Computed values

compound, symmetry, case, theory, remark, result, experiment
monoclinic ZrO2, P21/c, "(001) surface, 5.3 Å film", HSE06@PBE, -, theoretical band gap 5.81 eV, bulk ZrO2 (P21/c): band gap 5.5 eV
WSSe, "Cm, no. 8", "two-dimensional structure, 1 layer", r2SCAN+rVV10, doubtful: it includes the strain energy of another functional's geometry, formation enthalpy -0.72 eV/atom, -